Task: estimate the PBE+D3(BJ) result for 2H-tantalum disulphide.
Answer: calculated density 7.167 g/cm3, avg. NN distance rNN 2.467 angstrom, lattice constant a 3.301 angstrom, lattice parameter c 12.04 angstrom and mean S-site bond distance (CN = 3) 2.467 angstrom
Experiment gives it a density of 6.86 g/cm³ (hexagonal) and a = 3.315 Å (powder X-ray diffraction).

Task: estimate the DFT (PBE) result for ordered AlAs0.5Sb0.5 (R3m) (+2.25% shear strain between [1-100] and [0001]).
Answer: avg. NN distance rNN 2.540 angstrom, shortest center-to-vertex distance in the Sb coordination polyhedron 2.633 angstrom and longest Sb–X distance (X = first-shell neighbor) 2.689 angstrom

Q: What does DFT (PBEsol) give for pyrochlore Y2Mn2O7 (-1.5% biaxial strain in the (001) plane)?
A: The maximum spin magnetic moment on a single atom is 2.760 μ_B, the total energy per atom referenced to zero strain is 6.355 meV per atom and the average in-plane normal stress (+ tensile, − compressive) is -6.011 GPa.

Q: What does DFT (PBE) give for InGaSb2 (P3m1) (+3% uniaxial strain along [1-100], other dimensions held)?
A: The avg. NN distance rNN is 2.765 angstrom, the shortest center-to-vertex distance in the In coordination polyhedron is 2.847 angstrom and the longest In–X distance (X = first-shell neighbor) is 2.890 angstrom.

Task: estimate the DFT (PBEsol) result for L12 PtAu3 (Pm-3m) (+1% uniaxial strain along [111]) (remark: doubtful: the k-mesh, or the interpolation on it, may be too coarse).
Answer: electronic DOS in a window of about ±0.2 eV centered on the Fermi energy 0.461 states/eV per atom and mean Fermi velocity ⟨vF⟩ 6.837 10⁵ m/s

Task: estimate the DFT (PBE) result for IrTe2 (Pa-3) (-1.5% uniaxial strain along [111]).
Answer: lattice constant a 6.529 angstrom, calculated density 10.68 g/cm3, avg. NN distance rNN 2.684 angstrom, shortest center-to-vertex distance in the Ir coordination polyhedron 2.677 angstrom, longest Ir–X distance (X = first-shell neighbor) 2.708 angstrom and average transverse strain 0.485 %
Experiment gives unstrained IrTe2 (P-3m1) a density of 10.3 g/cm³ (X-ray density). Experiment gives unstrained IrTe2 (Pa-3) a = 6.432 Å (powder).

Q: What does r2SCAN+rVV10 give for V2HfSi (Fm-3m) (+3% uniaxial strain along [001]) (remark: doubtful)?
A: The electronic DOS in a window of about ±0.2 eV centered on the Fermi energy is 0.868 states/eV per atom and the mean Fermi velocity ⟨vF⟩ is 2.084 10⁵ m/s.

Q: What does DFT (PBEsol) give for LaIr3GeSi (P6/mmm) (-4.5% biaxial strain in the (0001) plane)?
A: The computed electronic band gap is 0.00 eV.

Task: estimate the PBE+D3(BJ) result for NbMoS2Se2 (P-6m2).
Answer: volume 19.1 A^3/atom

Task: estimate the DFT-LDA result for Pt2NCl (P-4m2).
Answer: volume 14.7 A^3/atom

Task: estimate the DFT (PBE) result for Sn2AuIn (Fm-3m).
Answer: volume 24.9 A^3/atom

Q: What does Tersoff (force field) give for ordered Ge0.875Si0.125 (P3m1) (-0.75% uniaxial strain along [11-20]) (remark: without LO-TO splitting)?
A: The maximum zone-center phonon frequency (no LO-TO splitting) is 426 cm^-1.

Task: estimate the DFT-LDA result for Co6TiSiGe5 (P6mm) (-0.75% uniaxial strain along [0001]).
Answer: computed electronic band gap 0.00 eV

Q: What does DFT (PBEsol) give for HfZrNbN3 (I4mm) (+2% biaxial strain in the (110) plane)?
A: The volume is 11.6 A^3/atom.

Task: estimate the SevenNet-l3i5 (machine-learned potential) result for HfN (hafnium(III) nitride) (F-43m).
Answer: volume 14.8 A^3/atom
When HfN (Fm-3m) is measured, the volume is 11.53 Å³/atom (diffraction).

Q: What does GFN1-xTB (tight binding) give for ordered Sn0.125Si0.875C (P3m1) (+2.25% shear strain between [11-20] and [0001])?
A: The me* is 0.89 m_e.

Q: What does PBE+U give for KLiCoF4 (P63)?
A: The formation energy from the elements is -2.75 eV per atom.

Task: estimate the DFT (PBE) result for Na7LiB4O10 (P1) (+2% biaxial strain in the (001) plane).
Answer: me* 0.54 m_e

Q: What does PET-OMAD-S (machine-learned potential) give for ZnPbPAs (I212121)?
A: The shear modulus (VRH average) is 21.59 GPa, the VRH Young's modulus is 57.48 GPa, the Poisson's ratio (Voigt–Reuss–Hill average) is 0.331, the polycrystalline longitudinal sound velocity is 3.677 km/s, the S-wave velocity of the polycrystalline material is 1.847 km/s and the Debye temperature ΘD from the average sound velocity is 211.4 K.

Task: estimate the MACE-MPA-0 (machine-learned potential) result for PtPd2NiSi4 (P4mm) (-2.4% biaxial strain in the (001) plane).
Answer: total energy per atom referenced to zero strain 13.39 meV per atom and average in-plane normal stress (+ tensile, − compressive) -6.637 GPa

Q: What does DFT (PBEsol) give for LaRu2Ge2 (I4/mmm) (-1% biaxial strain in the (110) plane)?
A: The electronic DOS in a window of about ±0.2 eV centered on the Fermi energy is 0.459 states/eV per atom, the total energy per atom referenced to zero strain is 3.068 meV per atom and the average in-plane normal stress (+ tensile, − compressive) is -2.716 GPa.

Q: What does DFT (PBEsol) give for HgBa2CuO4 (P4/mmm) (+0.5% uniaxial strain along [100])?
A: The electronic DOS in a window of about ±0.2 eV centered on the Fermi energy is 0.089 states/eV per atom and the total energy per atom referenced to zero strain is 0.130 meV per atom.

Q: What does DFT (PBEsol) give for MgZnGe2O6 (R3) (-2% biaxial strain in the (0001) plane)?
A: The εzz (z normal to the (0001) plane) is 1.388 %.

Q: What does DFT-LDA give for KInSn2O6 (P4/mmm) (at 5 GPa)?
A: The computed electronic band gap is 0.00 eV.